Computed values

hexagonal SnCu (space group P6/mmm, No. 191) / DFT (PBEsol) / volume: 18.8 A^3/atom; vs observed: SnCu (P63/mmc): volume 19.33 Å³/atom (diffraction)
orthorhombic SnVO₄ (space group Cmmm, No. 65) / PBE0 / volume: 10.8 A^3/atom
monoclinic ordered AlSe₀.₅S₀.₅ (space group P2/m, No. 10) / rVV10 / volume: 24.1 A^3/atom
Hf2GaN (space group P63/mmc) / HSE06 hybrid DFT / volume: 15.4 A^3/atom
rhombohedral Nb₂WV₂ (space group R3̄m, No. 166) / DFT (PBEsol) / volume: 15.3 A^3/atom
triclinic Sn₃SiS₄Te₄ (space group P1, No. 1) / r²SCAN+rVV10 / volume: 32.1 A^3/atom
tetragonal ordered Sn₀.₃₇₅Ge₀.₆₂₅ (space group P4̄m2, No. 115) / GFN1-xTB (tight binding) / volume: 27.2 A^3/atom
tetragonal SnZn₂PtBa (space group I4mm, No. 107) / r2SCAN meta-GGA / volume: 23.3 A^3/atom
h-Al₂Ti, -3% biaxial strain in the (100) plane / AM05 / volume: 14.9 A^3/atom; vs observed: unstrained Al2Ti (Cmmm): volume 16.09 Å³/atom (diffraction)
orthorhombic RuWSiGe₃ (space group Amm2, No. 38) / optB86b-vdW / volume: 15.0 A^3/atom
tetragonal PdHfHg (space group P4/nmm, No. 129) / SevenNet-l3i5 (machine-learned potential) / volume: 20.0 A^3/atom
Ti4VPd3 (space group P4/mmm) / r²SCAN+SOC / volume: 15.3 A^3/atom
Ta5Pt3 (space group Cmmm) / HSE06 hybrid DFT / volume: 16.7 A^3/atom
rhombohedral Na₂RbP (space group R3̄m, No. 166) / SevenNet-0 (machine-learned potential) (remark: doubtful: it relaxed to a cell whose proportions differ from the given one's by over 8%) / volume: 31.7 A^3/atom
PdSe2Br6 (space group P-1), at 4 GPa / HSE06+D3 / volume: 25.9 A^3/atom
rhombohedral PbCdSSe (space group R3m, No. 160) / r²SCAN+SOC / volume: 31.6 A^3/atom